Crystal	Space group	Method	Remark	Result	lab value
RbBaSb	P63/mmc	MACE-MPA-0 (machine-learned potential)	-	elastic constant C44 17.48 GPa; Voigt-Reuss-Hill Poisson ratio ν_VRH 0.242; vL (polycrystal) 3.124 km s⁻¹; transverse acoustic velocity vT in polycrystalline form 1.823 km s⁻¹; θD from elastic constants 175.0 K	-
platinous oxide	P42/mmc	DFT (r2SCAN)	-	elastic constant C44 40.55 GPa; Voigt-Reuss-Hill Poisson ratio ν_VRH 0.406; vL (polycrystal) 4.468 km s⁻¹; transverse acoustic velocity vT in polycrystalline form 1.781 km s⁻¹; θD from elastic constants 255.7 K	-
HgZn5S3Se3	P3m1	Stillinger-Weber (force field)	-	elastic constant C44 30.57 GPa; Voigt-Reuss-Hill Poisson ratio ν_VRH 0.321; vL (polycrystal) 4.678 km s⁻¹; transverse acoustic velocity vT in polycrystalline form 2.404 km s⁻¹; θD from elastic constants 285.0 K	-
BaPtTe	P63/mmc	PET-OMAD-S (machine-learned potential)	-	elastic constant C44 26.31 GPa; Voigt-Reuss-Hill Poisson ratio ν_VRH 0.311; vL (polycrystal) 3.324 km s⁻¹; transverse acoustic velocity vT in polycrystalline form 1.742 km s⁻¹; θD from elastic constants 190.6 K	-
HfZr3C2As2	P3m1	DFT-PBEsol	-	elastic constant C44 148.3 GPa; Voigt-Reuss-Hill Poisson ratio ν_VRH 0.284; vL (polycrystal) 5.957 km s⁻¹; transverse acoustic velocity vT in polycrystalline form 3.270 km s⁻¹; θD from elastic constants 431.9 K	-
AgHfZn4	P6/mmm	PET-OMAD-S (machine-learned potential)	-	elastic constant C44 26.93 GPa; Voigt-Reuss-Hill Poisson ratio ν_VRH 0.315; vL (polycrystal) 4.076 km s⁻¹; transverse acoustic velocity vT in polycrystalline form 2.118 km s⁻¹; θD from elastic constants 283.0 K	-
HfZrZnAg	P4mm	PET-MAD-S 1.6 (machine-learned potential)	doubtful: it relaxed to a cell whose proportions differ from the given one's by over 8%	elastic constant C44 52.19 GPa; Voigt-Reuss-Hill Poisson ratio ν_VRH 0.333; vL (polycrystal) 4.006 km s⁻¹; transverse acoustic velocity vT in polycrystalline form 2.007 km s⁻¹; θD from elastic constants 250.7 K	-
Au2ZnSiTe4	I-4	PET-OMat-S (machine-learned potential)	-	elastic constant C44 26.62 GPa; Voigt-Reuss-Hill Poisson ratio ν_VRH 0.312; vL (polycrystal) 3.222 km s⁻¹; transverse acoustic velocity vT in polycrystalline form 1.683 km s⁻¹; θD from elastic constants 180.2 K	-
SnGeSi4	I-4m2	GFN1-xTB (tight binding)	-	elastic constant C44 37.06 GPa; Voigt-Reuss-Hill Poisson ratio ν_VRH 0.318; Vickers hardness predicted by an empirical model 4.926 GPa; vL (polycrystal) 5.878 km s⁻¹; transverse acoustic velocity vT in polycrystalline form 3.038 km s⁻¹; θD from elastic constants 352.1 K	-
CaScSb	P4/nmm	PET-OMat-S (machine-learned potential)	-	elastic constant C44 28.26 GPa; Voigt-Reuss-Hill Poisson ratio ν_VRH 0.239; vL (polycrystal) 4.464 km s⁻¹; transverse acoustic velocity vT in polycrystalline form 2.615 km s⁻¹; θD from elastic constants 285.5 K	-
HfRuVSi2	I-4m2	DFT (r2SCAN)	doubtful	elastic constant C44 83.95 GPa; Voigt-Reuss-Hill Poisson ratio ν_VRH 0.400; vL (polycrystal) 5.290 km s⁻¹; transverse acoustic velocity vT in polycrystalline form 2.159 km s⁻¹; θD from elastic constants 292.6 K	-
TaPdGe2	P4/nmm	PET-OMat-S (machine-learned potential)	-	elastic constant C44 64.80 GPa; Voigt-Reuss-Hill Poisson ratio ν_VRH 0.404; vL (polycrystal) 4.132 km s⁻¹; transverse acoustic velocity vT in polycrystalline form 1.658 km s⁻¹; θD from elastic constants 220.2 K	-
RuAl2	I4/mmm	PET-OMAD-S (machine-learned potential)	-	elastic constant C44 146.8 GPa; Voigt-Reuss-Hill Poisson ratio ν_VRH 0.231; vL (polycrystal) 7.038 km s⁻¹; transverse acoustic velocity vT in polycrystalline form 4.163 km s⁻¹; θD from elastic constants 574.3 K	RuAl2 (orthorhombic TiSi2 type, Fddd): Debye temperature = 520 K (ceramic, from elastic constants, ultrasonic pulse echo)
TaAuPtPd	I-4m2	SevenNet-0 (machine-learned potential)	-	elastic constant C44 73.20 GPa; Voigt-Reuss-Hill Poisson ratio ν_VRH 0.402; vL (polycrystal) 4.212 km s⁻¹; transverse acoustic velocity vT in polycrystalline form 1.703 km s⁻¹; θD from elastic constants 226.7 K	-
HfZrTiN3	P3m1	PET-OMat-S (machine-learned potential)	-	elastic constant C44 168.3 GPa; Voigt-Reuss-Hill Poisson ratio ν_VRH 0.254; vL (polycrystal) 6.986 km s⁻¹; transverse acoustic velocity vT in polycrystalline form 4.013 km s⁻¹; θD from elastic constants 593.5 K	-
CsBiS2	R-3m	PET-OMat-S (machine-learned potential)	-	elastic constant C44 22.72 GPa; Voigt-Reuss-Hill Poisson ratio ν_VRH 0.258; vL (polycrystal) 3.463 km s⁻¹; transverse acoustic velocity vT in polycrystalline form 1.977 km s⁻¹; θD from elastic constants 207.7 K	-
Lu2NBi	P4/nmm	DFT-PBEsol	-	elastic constant C44 20.99 GPa; Voigt-Reuss-Hill Poisson ratio ν_VRH 0.356	-
Pt4Ni6LiAu	I4/mmm	MACE-MPA-0 (machine-learned potential)	-	elastic constant C44 98.50 GPa; Voigt-Reuss-Hill Poisson ratio ν_VRH 0.307; vL (polycrystal) 4.370 km s⁻¹; transverse acoustic velocity vT in polycrystalline form 2.307 km s⁻¹; θD from elastic constants 323.7 K	-
ScGeSe3	R-3	rVV10	-	elastic constant C44 9.47 GPa; highest phonon frequency at q = 0 for the cell used in the calculation 301.0 1/cm; Voigt-Reuss-Hill Poisson ratio ν_VRH 0.264	-
ZrTiCu	P4/nmm	MACE-MPA-0 (machine-learned potential)	-	elastic constant C44 52.59 GPa; Voigt-Reuss-Hill Poisson ratio ν_VRH 0.334; vL (polycrystal) 4.869 km s⁻¹; transverse acoustic velocity vT in polycrystalline form 2.431 km s⁻¹; θD from elastic constants 313.1 K	-
CsCa4P2As	P4/mmm	MACE-MPA-0 (machine-learned potential)	-	elastic constant C44 1.45 GPa; Voigt-Reuss-Hill Poisson ratio ν_VRH 0.341	-
magnesium metagermanate ilmenite	-	DFT-PBEsol	-	elastic constant C44 85.63 GPa; Voigt-Reuss-Hill Poisson ratio ν_VRH 0.264; vL (polycrystal) 7.947 km s⁻¹; transverse acoustic velocity vT in polycrystalline form 4.502 km s⁻¹; θD from elastic constants 697.0 K	longitudinal speed of sound = 7.97 km/s (ilmenite structure, polycrystal), transverse speed of sound = 4.21 km/s (ilmenite structure, polycrystal)
V3Cr5	P4/mmm	PET-OMat-S (machine-learned potential)	-	elastic constant C44 47.47 GPa; Voigt-Reuss-Hill Poisson ratio ν_VRH 0.352; vL (polycrystal) 6.609 km s⁻¹; transverse acoustic velocity vT in polycrystalline form 3.155 km s⁻¹; θD from elastic constants 459.7 K	-
TiCu3	P63/mmc	MACE-MPA-0 (machine-learned potential)	-	elastic constant C44 43.33 GPa; Voigt-Reuss-Hill Poisson ratio ν_VRH 0.357; vL (polycrystal) 4.956 km s⁻¹; transverse acoustic velocity vT in polycrystalline form 2.334 km s⁻¹; θD from elastic constants 330.1 K	-